Simulation summary

Task: estimate the PBE0 result for Heusler Ni₂NbAl.
Answer: mean atomic volume 13.1 Å³/atom

When CsGdHgSe3 (Cmcm) is measured, the volume is 30.58 Å³/atom (153 K, diffraction).
Q: What does PBE0 give for orthorhombic CsGdHgSe₃ (space group Cmcm, no. 63)?
A: The mean atomic volume is 32.7 Å³/atom.